Calculations on GeSiO₄ (space group P3₁21) with r²SCAN yield a static εr of 5.2. With r²SCAN, we obtain for Ca₃MgO₄ (space group Cmmm) a static εr of 17.7. Measurements on Ca3MgO4 (alloy, Fm-3m) find a static permittivity of 10 (film, 15 nm, capacitance-voltage). Calculations on double perovskite lanthanum magnesium titanate with HSE06 yield a static εr of 30.5. As measured, La2MgTiO6 (P21/c) has a static permittivity of 27.6 (complex perovskite, at microwave frequency). With r²SCAN, we obtain for GaSiO₃ (space group I4₁/a) a static εr of 6.4. With r²SCAN, we obtain for Y2O2(O2) (space group C2/m) a static εr of 11.6. With r²SCAN+U, we obtain for CaNiTeO₆ (space group P312) a static εr of 10.2. With r²SCAN, we obtain for Y₃BiO₆ (space group R3̄) a static εr of 26.1. Calculations on mullite-type Bi₂Al₄O₉ with r²SCAN yield a static εr of 12.7. Calculations on Ni2GeO4 (space group Fd-3m) with r²SCAN+U, with HSE06's ε∞ yield a static εr of 8.6. With HSE06, we obtain for Sc₆WO₁₂ (space group R3̄) a static εr of 30.0. With HSE06, we obtain for orthorhombic lanthanum gallate a static εr of 26.0. In the lab, LaGaO3 (Pnma) shows a static permittivity of 25 (perovskite, 298 K). Calculations on alumotantite (aluminium tantalate) with r²SCAN yield a static εr of 33.2. Calculations on beta-gallium(III) oxide with HSE06 yield a static εr of 10.8. In the lab, it shows a static permittivity of 10 (β, monoclinic). Calculations on trirutile magnesium tantalate with HSE06 yield a static εr of 30.6. When it is measured, the static permittivity is 30.5 (powder, microwave dielectric measurement). Calculations on Ca2GeO4 (space group Pnma) with r²SCAN yield a static εr of 7.8. Calculations on ZnGaPS (space group R3m) with r²SCAN+rVV10 yield a static εr of 9.9. With HSE06, we obtain for gamma-TeO2 (space group P212121) a static εr of 14.0. When TeO2 (paratellurite, P41212) is measured, the static permittivity is 23.44 (single crystal, 300 K). Calculations on lanthanum hafnium oxide pyrochlore with HSE06 yield a static εr of 27.4. In experiments on La2Hf2O7 (pyrochlore, Fd-3m), the static permittivity is 22 (298 K, approximate, 25 nm epitaxial film on Si(001), high frequency, C-V accumulation capacitance). Calculations on yttrium chromite (space group Pnma) with r²SCAN, with HSE06's ε∞ yield a static εr of 16.1. Experimentally, it has a static permittivity of 21.7 (polycrystal, impedance spectroscopy). With HSE06, we obtain for tantalum borate (space group I4₁/amd) a static εr of 13.5. With r²SCAN, we obtain for cubic magnesium peroxide a static εr of 6.3. With r²SCAN, we obtain for YScO₂(O₂) (space group Cm) a static εr of 12.9. With r²SCAN, we obtain for G-La2Si2O7 (space group P21/c) a static εr of 13.3. Calculations on Ba₃Mo₂O₉ (space group R3̄c) with HSE06 yield a static εr of 19.6. With r²SCAN, with HSE06's ε∞, we obtain for MnZr₁₅O₃₂ (space group P1) a static εr of 25.5. Calculations on Be₁₅FeO₁₆ (space group Cm) with r²SCAN, with HSE06's ε∞ yield a static εr of 7.8. With HSE06, we obtain for Sr4Al6O12Se (space group I-43m) a static εr of 8.9. With r²SCAN, we obtain for AlVMoO7 (space group Pnma) a static εr of 9.1. With r²SCAN, we obtain for Zr3SnO8 (space group P-1) a static εr of 20.4. Calculations on InGa₃O₆ (space group P1̄) with HSE06 yield a static εr of 10.5. With r²SCAN, we obtain for Ba₄TbO(BO₃)₃ (space group Cm) a static εr of 11.7. With r²SCAN, we obtain for dolomite-type SrSn(BO₃)₂ (space group R3̄) a static εr of 8.9.